* HfMoTaW (Cmm2): HSE06 computed band gap 0.00 eV
* L12 Rh3V, -1.2% uniaxial strain parallel to [001]: HSE06 computed band gap 0.00 eV
* TiZnZr (P4/nmm): r²SCAN computed band gap 0.00 eV
* NaBiS2 (R3m): HSE06 computed band gap 1.88 eV [expt.: NaBiS2 (alloy, Fm-3m): band gap = 1.4 eV (nanostructure, optical absorption)]
* MgS (P42/mnm), at 4 GPa: r²SCAN computed band gap 4.32 eV
* 3R-MoSe2, -1.6% uniaxial strain parallel to [0001]: HSE06+D3(BJ) computed band gap 1.30 eV [expt.: MoSe2 (R3m): optical gap = 1.54 eV (nanostructure, 1 layer, photoluminescence)]
* BrI (P21/c), at 2 GPa: DD-r2SCANH computed band gap 1.84 eV
* ordered V2Se0.75S0.25 (I4mm): HSE06+D3(BJ) computed band gap 0.00 eV